According to MACE-MPA-0 (machine-learned potential), Sr₂CaPbO in P4/mmm (remark: doubtful: the cell and its end members may not have kept one structure) has an energy of mixing from Sr3PbO and Ca3PbO in the Pm-3m structure of 14.42 meV/atom.
According to DFT-PBEsol, MgSn₂O₃ in P2₁/m has a calculated band gap of 1.06 eV.
At the HSE03 level, marcasite-type osmium diphosphide shows a calculated band gap of 1.38 eV. In the lab, OsP2 (Pnnm) shows an optical gap of 1.2 eV (at 300 K, by optical reflectance, on a polycrystal).
At the DFT-PBE level, the (001) facet of ordered Zr₀.₅Ti₀.₅O₂ in P2₁2₁2 (11.4 Å slab) shows a mean distance to the nearest neighbour of 1.947 Å, a distance between the film's outermost nuclei of 9.917 Å and a shortest distance between two atoms of 1.887 Å.
At the DFT-PBEsol level, the (001) facet of TiSiGe in P2/c (12.0 Å slab) shows a density of states within about 0.2 eV of the Fermi level of 0.572 states/eV per atom.
According to DFT (r2SCAN), hcp indium has a lattice constant a of 3.377 Å, a lattice constant c of 5.370 Å, a density of 7.188 g/cm³, a mean distance to the nearest neighbour of 3.318 Å and a shortest distance between two atoms of 3.318 Å. Experimentally, In (distorted ccp, I4/mmm) has a density of 7.31 g/cm³.
According to r2SCAN+rVV10, the (112̄0) facet of RbPb₂AsBr₂ in P6̄m2 (4.3 Å slab) has an electron affinity of 2.87 eV.
At the SevenNet-0 (machine-learned potential) level, the (001) facet of rock-salt gallium nitride (6.3 Å slab) shows a surface energy of 0.56 J/m².
At the DFT-PBEsol level, HfTiGe₂Si₂ in C2 (remark: doubtful: it includes the strain energy of another functional's geometry) shows a formation energy of -0.54 eV per atom.
At the r2SCAN+D3(BJ) level, an ultrathin sheet of α-tin monoxide in P4/nmm (4 layers thick) shows an electron affinity of 3.92 eV. Measurements on SnO (P4/nmm) find an electron affinity of 3.8 eV (printed film about 4 nm thick, UPS).
At the WC level, MgZn₅O₆ in Cm shows a calculated widest gap near the Fermi level of 1.245 eV and a calculated gap between filled and empty levels of 1.245 eV.
According to SevenNet-l3i5 (machine-learned potential), a sheet of Ge4SSe2Te has a formation energy of -0.15 eV per atom.